Crystal; Symmetry; Case; Functional; Remark; Result; expt.
Ca₆CuAu₂Bi₃; Immm; -; PET-OMat-S (machine-learned potential); -; atomic volume 27.6 A^3/atom; -
ScIrPtSn; I-4m2; -; r2SCAN meta-GGA; doubtful; "ρab (phonon-limited, 300 K) 45.14 μΩ cm; phonon-limited resistivity along the c axis at 300 K 16.20 μΩ cm; λep 0.102; electron mean free path at 300 K 21.03 nm"; -
MoN; R3m; -; HSE06 hybrid DFT; -; computed band gap 0.00 eV; MoN (phase not stated): band gap 0 eV (a metal, no gap)
Fe₂BC; Amm2; -; r2SCAN meta-GGA; -; atomic volume 8.3 A^3/atom; -
La₂RhAuC; P4/mmm; -; PBEsol+DMFT; -; "maximum PM-phase persistent d-shell moment 0.068 Bohr magnetons; maximum short-time (τ = 0) d-shell moment 1.269 Bohr magnetons; m*/m_band 1.027"; -
CdPbP₂; I4̄2d; -; LAK; doubtful: it includes the strain energy of another functional's geometry; ΔEf 0.01 eV atom⁻¹; -
HfIrCu; Cmcm; +1.6% biaxial strain parallel to (010); r2SCAN meta-GGA; -; "DOS within ~0.2 eV of EF 0.567 states/eV per atom; strain energy per atom 6.693 meV atom⁻¹; ⟨σ∥⟩ (tension positive) 4.137 GPa"; -
Pb₇Se₅Te₂; R3̄m; -; optB88-vdW; doubtful; hole effective mass (harmonic mean over directions) 0.147 m0; -
Ru₄NiPd₃P₄; P4̄3m; -; BEEF-vdW; doubtful; DOS within ~0.4 eV of EF 0.549 states/eV per atom; -
InGa₅Bi₆; P3m1; -3% biaxial strain parallel to (0001); r2SCAN meta-GGA; -; ⟨σ∥⟩ (tension positive) -2.668 GPa; -
Ta₃Nb₃Pt₂; Pmm2; -; HSE06 hybrid DFT; -; atomic volume 17.1 A^3/atom; -
Sc₃Pt₂Au; P4/mmm; -; r2SCAN meta-GGA; -; atomic volume 18.3 A^3/atom; -
WC-type WN; -; biaxially strained by +2% in the (101̄0) plane, cell otherwise fixed; DFT (PBEsol); -; "DOS within ~0.2 eV of EF 0.530 states/eV per atom; Fermi velocity averaged over the Fermi surface 6.956 10⁵ m/s; strain energy per atom 23.95 meV atom⁻¹; ⟨σ∥⟩ (tension positive) 18.04 GPa"; -
Ir3InAl2; P4/mmm; on the lattice of Ni3InAl2; r2SCAN meta-GGA; -; "DOS within ~0.2 eV of EF 0.221 states/eV per atom; Drude ħω_p (rms average over x, y and z) 4.816 eV; basal-plane Drude plasma energy ħω_p 5.027 eV; bare c-axis plasma frequency ωp,c 4.365 eV; orientationally averaged ρλ figure of merit 19.65 10⁻¹⁶ Ω m²; in-plane ρλ product 18.33 10⁻¹⁶ Ω m²"; -
CoSi2; I4/mcm; at 4.5 GPa; HSE06 hybrid DFT; -; DOS within ~0.2 eV of EF 0.235 states/eV per atom; -
ZnHgTe2; P3m1; -1.5% biaxial strain in the (11-20) plane; Stillinger-Weber (force field); -; "strain energy per atom 3.299 meV atom⁻¹; ⟨σ∥⟩ (tension positive) -1.144 GPa"; -
In₃GaS₂Se₄; P1; -; DFT (PBEsol); -; electron band mass 0.12 m0; -
Ag2HgSiTe4; Pmn21; -; DFT (PBEsol); -; atomic volume 30.5 A^3/atom; -
SrSnV₂O₈; P3̄m1; -4.5% biaxial strain parallel to (112̄0); r²SCAN+D3(BJ)-ATM; -; computed band gap 3.63 eV; -
SnS₂; Pbca; -; PET-MAD-S 1.6 (machine-learned potential); -; atomic volume 21.9 A^3/atom; -
GaAlAsSb; Pmm2; -; DFT (PBEsol); -; atomic volume 25.8 A^3/atom; -
In₄AuSb₅; Imm2; -; rev-vdW-DF2; -; ΔEf 0.02 eV atom⁻¹; -
CrB2; P63/mmc; -; SevenNet-l3i5 (machine-learned potential); -; atomic volume 8.1 A^3/atom; CrB2 (P6/mmm): volume 7.82 Å³/atom (diffraction)
TiTaCu₂; P2/m; -; DFT (PBEsol); -; "aggregate shear-wave velocity VS 2.034 km s⁻¹; ΘD (elastic) 280.5 K"; -